First-principles data

## Sc3As2S (space group Immm, #71), under biaxial strain of -3% in the (100) plane, other dimensions fixed
hybrid DFT (HSE06) results
remark: doubtful: the average over energy may be far from the value at the Fermi level itself, and can even change the other way
D(E) averaged from about 0.2 eV below to about 0.2 eV above EF: 0.212 states/eV per atom

## Hg3ZnSTe3 (space group R3m, #160)
MACE-MPA-0 (machine-learned potential) results
atomic volume: 32.8 Å3/atom

## zirconia (space group P42/nmc, #137), P = 15 GPa
DFT (LDA) results
atomic volume: 10.0 Å3/atom
expt.: ZrO2 (P42/nmc) at ambient pressure: volume = 11.13 Å³/atom (diffraction)

## SrNi2Al (space group R-3m, #166)
hybrid DFT (HSE06) results
single-crystal elastic constant C13: 27.03 GPa
single-crystal elastic constant C33: 99.45 GPa
single-crystal elastic constant C44: 16.55 GPa
νH: 0.316
vL (polycrystal): 4.604 km s⁻¹
vt (polycrystal): 2.390 km s⁻¹

## Zr4C2SSe (space group P-6m2, #187)
vdW-DF2 results
atomic volume: 17.1 Å3/atom

## Sr2RuGa (space group R3m)
DFT-PBEsol results
single-crystal elastic constant C33: 23.81 GPa
single-crystal elastic constant C44: 4.08 GPa
Drude plasma energy ħω_p averaged over directions: 3.511 eV
Drude plasma frequency for light polarized in the basal plane: 3.630 eV
c-axis Drude plasma frequency: 3.262 eV
(ρλ)_avg over directions: 16.06 10⁻¹⁶ Ω m²

## Hf2SiN (space group Immm, #71)
DFT (LDA) results
heat of formation: -0.73 eV atom⁻¹

## Ag2HgGeTe4 (space group I-42m, #121)
hybrid DFT (HSE06) results
remark: doubtful: the gap is so narrow that the bands may be inverted
hole effective mass (harmonic mean over directions): 0.079 m₀

## SnGe3Si2N8 (space group R-3m, #166)
MS0 results
atomic volume: 9.9 Å3/atom

## TiGe (space group Imm2, #44), cell parameters taken from SnGe
DFT (r2SCAN) results
D(E) averaged from about 0.2 eV below to about 0.2 eV above EF: 0.440 states/eV per atom
spin polarization near EF: 49.29 %
max. atomic spin moment ms: 1.360 Bohr magnetons

## PtS2Cl2 (space group C2/m)
r2SCAN+D3(BJ) results
lowest optical phonon frequency at Γ (imaginary shown as negative): 102.0 cm^-1

## Ba2IrNiO6 (space group Fm-3m, #225), (001)-plane biaxial strain: +3%
DFT-PBEsol results
remark: without LO-TO splitting
highest phonon wavenumber at q = 0 (without LO–TO splitting): 685 cm^-1

## Zr3PdPt2Zn3In3 (space group Imm2, #44)
BEEF-vdW results
remark: doubtful: it includes the strain energy of another functional's geometry
heat of formation: -0.48 eV atom⁻¹

## HfTe (space group Pnma, #62)
SevenNet-l3i5 (machine-learned potential) results
heat of formation: -0.66 eV atom⁻¹

## Ba2SrPbTeS3 (space group Pm, #6)
DFT-PBEsol results
remark: doubtful
electron effective mass: 0.49 m₀

## Y2Zr2GeSi (space group P4mm)
AM05 results
calculated band gap: 0.00 eV

## RuNiCuAl2 (space group I4mm)
LAK results
D(E) averaged from about 0.2 eV below to about 0.2 eV above EF: 0.420 states/eV per atom

## Ga2Al2BAs5 (space group R3m, #160), (10-10)-plane biaxial strain: +1%
PBEsol+D3(BJ) results
remark: doubtful: the gap is so narrow that the bands may be crossed or inverted
calculated band gap: 0.13 eV

## Si6Sn2CGe3 (space group Fmm2, #42)
DFT-PBEsol results
heat of formation: 0.26 eV atom⁻¹

## Cs2TiF6 (space group P-3m1)
PET-OMat-S (machine-learned potential) results
atomic volume: 19.7 Å3/atom
expt.: volume = 18.59 Å³/atom (295 K, diffraction)

## Sc3GaAlN5 (space group R3m), -1.5% uniaxial strain along [0001]
DFT (r2SCAN) results
atomic volume: 12.9 Å3/atom

## CoPdAg2In (space group P3m1, #156), (0001)-plane biaxial strain: +2.4%
DFT (r2SCAN) results
lowest optical phonon frequency at Γ (imaginary shown as negative): 82.11 cm^-1

## AlBN2 (space group Cm), -1.5% biaxial strain in the (001) plane
r2SCAN+rVV10 results
atomic volume: 8.7 Å3/atom

## SiGeSe4O12 (space group P-1, #2)
DFT-PBEsol results
K0: 43 GPa

## Ti6As (space group P-31m)
DFT-PBEsol results
single-crystal elastic constant C33: 139.2 GPa
single-crystal elastic constant C44: 55.16 GPa
νH: 0.294
vL (polycrystal): 5.859 km s⁻¹
vt (polycrystal): 3.163 km s⁻¹
elastic-constant Debye temperature TD: 401.3 K

## Fe7Pt (space group Im-3m, #229)
DFT (r2SCAN) results
atomic volume: 12.3 Å3/atom

## RbMgInF4 (space group I4mm, #107)
DFT (r2SCAN) results
atomic volume: 16.5 Å3/atom

## In5N2P2Sb (space group R3m, #160)
DFT-PBEsol results
heat of formation: 0.13 eV atom⁻¹

## Rh3Al (space group I4/mmm, #139), cell parameters taken from Ag3Al
DFT (r2SCAN) results
D(E) averaged from about 0.2 eV below to about 0.2 eV above EF: 1.169 states/eV per atom
mean Fermi velocity ⟨vF⟩: 1.841 10⁵ m/s
Drude plasma energy ħω_p averaged over directions: 2.273 eV
Drude plasma frequency for light polarized in the basal plane: 2.266 eV
c-axis Drude plasma frequency: 2.286 eV
(ρλ)_avg over directions: 21.93 10⁻¹⁶ Ω m²

## BeZn3S4 (space group I-42m)
SG4 results
electron effective mass: 0.22 m₀

## YZrZn2 (space group Fm-3m, #225)
AM05 results
calculated band gap: 0.00 eV

## CsMg4Sb3 (space group P4/mmm, #123)
DFT-PBEsol results
heat of formation: -0.50 eV atom⁻¹